{"formula": "vaesite (nickel disulphide)", "xc": "revTPSS", "a-axis length [angstrom]": 5.614, "measured": "a = 5.687 Å"}
{"formula": "CdSb-type zinc monoantimonide", "xc": "DFT-HSE06", "a-axis length [angstrom]": 6.214, "lattice parameter b [angstrom]": 7.783, "lattice parameter c [angstrom]": 8.169, "measured": "a = 6.162 Å (orthorhombic ZnSb, single crystal, 9 K, single-crystal XRD, on the paper's own axes)"}
{"formula": "tetragonal ADA (monoammonium arsenate)", "xc": "DFT-r2SCAN", "a-axis length [angstrom]": 7.581, "lattice parameter c [angstrom]": 7.803, "measured": "a = 7.7, c = 7.716 Å (KDP type, 298 K)"}
{"formula": "monoclinic samarium sesquioxide", "xc": "optB86b-vdW", "a-axis length [angstrom]": 14.205, "lattice parameter b [angstrom]": 3.614, "lattice parameter c [angstrom]": 8.856, "∠(a, c) [degrees]": 99.84, "measured": "a = 14.16, b = 3.621, c = 8.84 Å (powder X-ray diffraction, on the paper's own axes)"}
{"formula": "Cs5P5Se12", "sg": "P-4, tetragonal", "xc": "revPBE", "a-axis length [angstrom]": 14.817, "lattice parameter c [angstrom]": 8.062, "measured": "a = 13.968, c = 7.546 Å (292 K, diffraction)"}
{"formula": "fcc copper", "xc": "r²SCANh", "a-axis length [angstrom]": 3.583, "measured": "a = 3.61 Å (cubic)"}
{"formula": "dicesium tin hexaiodide double perovskite", "xc": "optB88-vdW", "a-axis length [angstrom]": 11.660, "measured": "a = 11.628 Å (cubic vacancy-ordered perovskite, powder XRD)"}
{"formula": "Nb3Ir", "sg": "Pm-3n", "xc": "SCAN", "a-axis length [angstrom]": 5.131, "measured": "a = 5.139 Å (A15)"}
{"formula": "indium trihydroxide", "sg": "R-3, rhombohedral", "xc": "HSEsol", "a-axis length [angstrom]": 11.184, "lattice parameter c [angstrom]": 6.783}
{"formula": "InBiBa2S5", "sg": "Cmc21, orthorhombic", "xc": "revPBE+D3", "a-axis length [angstrom]": 4.151, "lattice parameter b [angstrom]": 18.147, "lattice parameter c [angstrom]": 12.695, "measured": "a = 4.253, b = 18.252, c = 12.685 Å (293 K, diffraction, on the paper's own axes)"}
{"formula": "V2NaO4", "sg": "C2/c, monoclinic", "xc": "vdW-DF2", "a-axis length [angstrom]": 11.830, "lattice parameter b [angstrom]": 5.900, "lattice parameter c [angstrom]": 5.164, "∠(a, c) [degrees]": 105.96}
{"formula": "InTi2C", "sg": "P63/mmc, hexagonal", "xc": "HSE06+D3", "a-axis length [angstrom]": 3.069, "lattice parameter c [angstrom]": 13.869, "measured": "a = 3.134, c = 14.077 Å (polycrystal, X-ray diffraction)"}
{"formula": "NaCeP2Se6", "sg": "P21/c", "xc": "RPBE", "a-axis length [angstrom]": 13.063, "lattice parameter b [angstrom]": 7.962, "lattice parameter c [angstrom]": 12.044, "∠(a, c) [degrees]": 113.85}
{"formula": "LaSbS2Br2", "sg": "P21/c, monoclinic", "xc": "DFT-PBE", "a-axis length [angstrom]": 8.768, "lattice parameter b [angstrom]": 9.382, "lattice parameter c [angstrom]": 18.554, "∠(a, c) [degrees]": 103.31}
{"formula": "Ti2Na2Sb2O", "sg": "I4/mmm, tetragonal", "xc": "BEEF-vdW", "a-axis length [angstrom]": 4.187, "lattice parameter c [angstrom]": 16.698, "measured": "a = 4.144, c = 16.561 Å (anti-K2NiF4 type)"}
{"formula": "inverse spinel magnesium ferrite", "sg": "Imma, orthorhombic", "xc": "r²SCAN+rVV10", "a-axis length [angstrom]": 5.876, "lattice parameter b [angstrom]": 5.910, "lattice parameter c [angstrom]": 8.308}
{"formula": "PtTe", "sg": "R-3m, rhombohedral", "xc": "r²SCAN0", "a-axis length [angstrom]": 3.966, "lattice parameter c [angstrom]": 20.252, "measured": "a = 3.958, c = 19.819 Å (295 K, powder X-ray diffraction)"}
{"formula": "sodium β-alumina", "sg": "P63/mmc, hexagonal", "xc": "SCAN", "a-axis length [angstrom]": 5.584, "lattice parameter c [angstrom]": 22.532, "measured": "a = 5.58, c = 22.45 Å (β-alumina)"}
{"formula": "wurtzite cadmium(II) selenide", "xc": "r²SCANh", "a-axis length [angstrom]": 4.335, "lattice parameter c [angstrom]": 7.062, "measured": "a = 4.3 Å (hexagonal, point group 6mm, single crystal)"}
{"formula": "PdGa", "sg": "P213", "xc": "DFT (LDA)", "a-axis length [angstrom]": 4.834, "measured": "a = 4.897 Å (295 K, Guinier powder X-ray diffraction)"}
{"formula": "α-thorium dicarbide", "sg": "C2/c, monoclinic", "xc": "LAK", "a-axis length [angstrom]": 6.814, "lattice parameter b [angstrom]": 4.288, "lattice parameter c [angstrom]": 6.825, "∠(a, c) [degrees]": 102.62, "measured": "a = 6.691, b = 4.231, c = 6.744 Å (monoclinic C2/c, powder, on the paper's own axes)"}
{"formula": "tetragonal thallium monoselenide", "xc": "PBE+D3", "a-axis length [angstrom]": 8.007, "lattice parameter c [angstrom]": 7.037, "measured": "a = 8.02, c = 7 Å (TlSe type, normal conditions)"}
{"formula": "full-Heusler TiCo2Si", "xc": "OFR2", "a-axis length [angstrom]": 5.697, "measured": "a = 5.743 Å"}
{"formula": "CsCl-type OsTi", "xc": "DFT-PBEsol", "a-axis length [angstrom]": 3.062, "measured": "a = 3.081 Å (B2)"}